Simulation summary

compound, space group, case, measured, method, mean atomic volume [Å^3/atom]
Ti, Fm-3m, -, Ti (P63/mmc): volume 17.64 Å³/atom (diffraction), DFT (LDA), 16.1
hexagonal CaCuP, P63/mmc, biaxially strained by +0.5% in the (0001) plane, -, DFT-r2SCAN, 18.5
orthorhombic TiNbCo4, Pmma, biaxially strained by +0.8% in the (010) plane, -, DFT-PBEsol, 12.1
hexagonal HfNi2Sb, P63/mmc, biaxially strained by +3% in the (11-20) plane, -, DFT-PBE, 16.4
monoclinic ordered Hf0.5Zr0.25Ti0.25N, P2/m, biaxially strained by +2% in the (001) plane, -, PET-OMat-S (machine-learned potential), 11.6
trigonal Mo3ReS5Se3, P3m1, biaxially strained by +1.6% in the (0001) plane, -, PBE+D3(BJ), 18.7
monoclinic PdNi3Ge4, Pm, uniaxial [001] strain of -0.75%, -, DFT-PBEsol, 13.8
NaCrSe2, R-3m, -, "volume 20.50 Å³/atom (300 K, diffraction)", PET-OMat-S (machine-learned potential), 21.1